{"formula": "trigonal BeHg2Te3", "sg": "P3m1, trigonal", "xc": "PBE+D3(BJ)", "volume [Å³ per atom]": 30}
{"formula": "vacancy-ordered double perovskite cesium hexachlorotellurate", "sg": "Fm-3m, cubic", "xc": "CHGNet 0.3.0 (machine-learned potential)", "volume [Å³ per atom]": 35, "measured": "volume 31.65 Å³/atom (diffraction)"}
{"formula": "antiperovskite PbLa3C", "xc": "PET-MAD-S 1.6 (machine-learned potential)", "volume [Å³ per atom]": 28}
{"formula": "rhombohedral Al2Ta5C3", "sg": "R-3m, rhombohedral", "xc": "DFT (PBE)", "volume [Å³ per atom]": 14}
{"formula": "monoclinic IrRuNa4O6", "sg": "C2, monoclinic", "case": "4 GPa", "xc": "vdW-DF-cx", "volume [Å³ per atom]": 11}
{"formula": "zircon gadolinium vanadate", "case": "-2% equibiaxial strain in (001)", "xc": "DFT (PBE)", "volume [Å³ per atom]": 14, "measured": "unstrained GdVO4 (I41/amd): volume 13.63 Å³/atom (diffraction)"}
{"formula": "orthorhombic NbTaP2", "sg": "Pmm2, orthorhombic", "case": "-1% equibiaxial strain in (001)", "xc": "DFT (PBEsol)", "volume [Å³ per atom]": 15}
{"formula": "orthorhombic NbTiSi4", "sg": "F222, orthorhombic", "case": "-0.75% [001] uniaxial strain", "xc": "SevenNet-l3i5 (machine-learned potential)", "volume [Å³ per atom]": 14}
{"formula": "CrVO4-type PVO4", "sg": "Cmcm, orthorhombic", "xc": "PBE+U", "volume [Å³ per atom]": 11, "measured": "volume 10.65 Å³/atom (diffraction)"}
{"formula": "trigonal Cu5Ag2Co", "sg": "P3m1, trigonal", "case": "-1.5% [1-100] uniaxial strain", "xc": "EAM (force field)", "volume [Å³ per atom]": 13}
{"formula": "monoclinic TiHfSe4", "sg": "P2_1/c, monoclinic", "case": "6 GPa", "xc": "MACE-MPA-0 (machine-learned potential)", "volume [Å³ per atom]": 22}
{"formula": "rock-salt lutetium monosulfide", "sg": "Fm-3m, cubic", "xc": "PBE+D3", "volume [Å³ per atom]": 19, "measured": "volume 19.21 Å³/atom (diffraction)"}
{"formula": "rhombohedral AlCo8Ta3", "sg": "R3m, rhombohedral", "case": "15 GPa", "xc": "DFT (PBE)", "volume [Å³ per atom]": 12}
{"formula": "monoclinic PdPt3SiGe3", "sg": "Pm, monoclinic", "xc": "DFT (PBEsol)", "volume [Å³ per atom]": 16}
{"formula": "orthorhombic NbTi3Si2Ge2", "sg": "Pmmm, orthorhombic", "case": "16 GPa", "xc": "optB88-vdW", "volume [Å³ per atom]": 14}
{"formula": "tetragonal Ti2HfBa3O9", "sg": "P4mm, tetragonal", "case": "-2.4% equibiaxial strain in (001)", "xc": "SevenNet-l3i5+D3(BJ) (machine-learned potential)", "volume [Å³ per atom]": 13}